Simulation summary

In experiments on bulk ZrTiO4 (alloy, Pbcn), the band gap is 3.65 eV (diffuse reflectance at room temperature). Calculations on the (110) face of zirconium titanate (ZrTiO₄) (C2/m) (film thickness 3.7 Å) with r2SCAN yield a theoretical band gap of 4.3 eV. With LDA (VWN), we obtain for the (001) face of NaCl-type barium selenide (film thickness 13.1 Å) (remark: doubtful: it includes the strain energy of another functional's geometry) a surface energy of 0.4 J/m2. With PBEsol, we obtain for the (111) face of NiAg₃ (Pm3̄m) (film thickness 9.2 Å) a work function of 4.7 eV. Experiment gives YN (Fm-3m) a volume of 14.50 Å³/atom (diffraction). Calculations on B1 yttrium nitride with PET-MAD-S 1.6 (machine-learned potential) yield a volume of 15 Å³/atom. Calculations on the (101̄0) face of SnGe (P6₃mc) (H-capped slab of thickness 3.7 Å) with LDA yield an ionization energy of 4.9 eV. Calculations on neutral antisite strontium on the titanium sublattice (Sr(Ti)) in cubic strontium titanate (40-atom supercell, referenced to the pure elements) with PBEsol yield a formation energy of 10.4 eV. Calculations on the (001) surface of MoPt2-type VPt2 (Immm) (16.8 Å film) with PBE yield a mean distance to the nearest neighbour of 2.699 Å, a distance between the film's outermost nuclei of 15.28 Å and a shortest distance between two atoms of 2.693 Å. With PBEsol, we obtain for the (0001) face of tellurium-I (film thickness 4.0 Å) a surface energy of 0.6 J/m2. Calculations on WPdGe (P6̄2m) with r2SCAN yield a density of states within about 0.4 eV of the Fermi level of 0.613 states/eV per atom. With HSE06@PBE, we obtain for the (010) face of InAlN₂ (Pmc2₁) (film thickness 17.3 Å) an ionization energy of 6.0 eV. Calculations on the (112̄0) face of Si₂CGe (P6₃mc) (film thickness 8.6 Å) with optB88-vdW yield a surface energy of 0.4 J/m2. Calculations on the (112̄0) face of TiTaC₂ (R3̄m) (film thickness 7.8 Å) with PBE yield a work function of 3.9 eV. With PBE, we obtain for manganese incorporated on the nickel sublattice (Mn(Ni)) in NiCu₂ (Fm3̄m) (sublattice concentration 1/8) (remark: doubtful: the moment doesn't fit the electron count, so bands are partly filled on this k-mesh) a theoretical gap between filled and empty levels of 0.000 eV. In experiments on SiO2 (amorphous), the electron affinity is 0.9 eV (300 K, approximate). Calculations on the (001) face of stishovite (silica) (film thickness 5.3 Å) with PBE+D3(BJ) yield an electron affinity of 3.6 eV. Calculations on a neutral missing vanadium atom (Va(V)) (site 2 of 3) in TaVN₂ (P3) (supercell of 36 atoms) with r2SCAN yield a mean outward shift of the defect site's first shell of neighbours of 0.072 Å and a largest shift of a host atom of 0.092 Å. In experiments on LiNbO3 (R3c), the formation enthalpy is -1338 kJ/mol. Calculations on ilmenite-type lithium niobate (R3̄) with PBEsol yield a formation energy of -2.6 eV/atom. With HSE06@PBE, we obtain for the (100) surface of Ga2AlAsSb2 (Imm2) (4.3 Å film) an ionization energy of 5.2 eV. With LDA, we obtain for the (112̄0) face of GaVC₂ (P6₃mc) (film thickness 6.6 Å) (remark: doubtful: it includes the strain energy of another functional's geometry) a surface energy of 2.2 J/m2. Calculations on yttrium incorporated on the hafnium sublattice (Y(Hf)) in monoclinic hafnium oxide (25% Y doping) with PBE (remark: doubtful) yield a net spin moment of the cell of 0.228 μB and a largest spin moment on one atom of 0.080 μB. Calculations on the (10-10) surface of wurtzite InN (P63mc) (9.3 Å film) with SevenNet-l3i5+D3(BJ) (machine-learned potential) yield a surface energy of 1.5 J/m2. In the lab, BiMnO3 (monoclinic perovskite, C2) shows an ordered moment of 3.2 μB (for Mn, 20 K, neutron powder diffraction). With AM05, we obtain for bismuth manganite (BiMnO₃) (R3c) a density of states within about 0.4 eV of the Fermi level of 0.172 states/eV per atom, a spin polarisation near the Fermi level of 59.56 % and a largest spin moment on one atom of 3.628 μB. Calculations on Mo substituting for Ti (site 2 of 2) in ZrTi4N5 (C2/m) (1 in 12) with r2SCAN+rVV10 (remark: doubtful: it includes the strain energy of another functional's geometry) yield a substitution energy of 3.1 eV. Calculations on a neutral missing tin atom (v(Sn)) in Pt₂CdSn (P6̄m2) (32-atom supercell, referenced to the pure elements) with PBE yield a formation energy of 2.9 eV. With PBE, we obtain for Ca substituting for Sc in RbScO2 (P63/mmc) (under -4.5% of biaxial strain in the (0001) plane, 12.5% Ca) (remark: doubtful) a net spin moment of the cell of 0.003 μB and a largest spin moment on one atom of 0.000 μB.